In2BaO4 (space group Fd-3m, no. 227) was studied in MACE-MPA-0 (machine-learned potential), where its mean atomic volume equals 17.0 Å³/atom. In experiments on In2BaO4 (P21/c), the volume is 14.68 Å³/atom (diffraction).
HfCdN2 (space group R-3m, no. 166) (-0.8% biaxial strain in the (0001) plane) was studied in DFT-r2SCAN, where its strain energy E_s equals 2.339 meV per atom and its mean in-plane stress σ_∥ (positive = tensile) equals -3.738 GPa.
Within DFT-PBEsol, AlGa3Sb4 (space group P-43m, no. 215) (at 4 GPa) (remark: without LO-TO splitting) is found to have a highest optical phonon frequency at Γ of 340 cm-1.
W3Ta5 (space group P4/mmm, no. 123) was studied in DFT-HSE06, where its calculated band gap equals 0.00 eV.
Within r2SCAN+D3(BJ), PtSnTiS6 (space group R3, no. 146) (at 8 GPa) is found to have a relative change in volume ΔV/V_0 of -13.82 %.
GaPtSc (space group P-62m, no. 189) was studied in BEEF-vdW, where its mean atomic volume equals 17.8 Å³/atom.
BaTa2F6 (space group P-31m) was studied in DFT-HSE06, where its mean atomic volume equals 15.0 Å³/atom.
Within DFT (LDA), MgB2GeO6 (space group R-3, no. 148) (+4.5% biaxial strain in the (11-20) plane) is found to have a mean atomic volume of 9.1 Å³/atom.